crystal; symmetry; case; functional; remark; result; experimental value
WMo3Te8; No. 25; -; DFT-LDA; -; directionally averaged hole effective mass (harmonic mean) 1.500 m_e; -
GeSn3O4; No. 8; -; HSE06@PBE; -; computed direct band gap 2.640 eV; -
ZrSi5C4Ge2; No. 146; -; r²SCAN; -; formation energy per atom -0.01 eV atom⁻¹; -
MgScSe2I; No. 119; at 6 GPa; PET-OMAD-S+D3(BJ) (machine-learned potential); -; lowest zone-center optical phonon frequency (negative if imaginary) -49.06 cm^-1; -
chalcopyrite CuInS2; -; (100)-plane biaxial strain: -1%; GGA-PBE; -; atomic volume 21.7 Å^3/atom; unstrained CuInS2 (I-42d): volume 21.20 Å³/atom (diffraction)
hexagonal CdTe; -; (0001)-plane biaxial strain: -2%; GGA-PBEsol; -; atomic volume 33.1 Å^3/atom; unstrained CdTe (F-43m): volume 34.01 Å³/atom (diffraction)
Ba2ZrPbO6; P4/mmm; -; GGA-PBEsol; -; atomic volume 15.1 Å^3/atom; -
V; Im-3m; +1% biaxial strain in the (110) plane; GGA-PBE; -; computed energy band gap 0.00 eV; unstrained V (Im-3m): band gap 0 eV (a metal, no gap)
ScGe2SbS5; -; two-dimensional crystal; HSE; -; computed energy band gap 1.19 eV; -
SrFeSO2; No. 123; -; GGA-PBE; -; atomic volume 14.7 Å^3/atom; -
Sb2MnFeO6; R3; +3% uniaxial strain along [0001], other dimensions held; GGA-PBEsol; -; "nearest-neighbor distance averaged over all atoms 1.949 Å; smallest first-neighbour distance of manganese 1.904 Å; longest Mn bond length in the first coordination shell 2.034 Å"; -
KAgH2O2; No. 6; -; PBE+D3(BJ); doubtful: it relaxed to a cell whose proportions differ from the given one's by over 8%; atomic volume 13.5 Å^3/atom; -